[DFT (r2SCAN)] (321) tetragonal Si2 Ta3 surface (space group I-42m): surface energy γ = 2.19 J/m²
[DFT (r2SCAN)] CaAuGa (space group Pnma): V/N = 21.2 Å³ per atom [lab value: volume = 21.31 Å³/atom (diffraction)]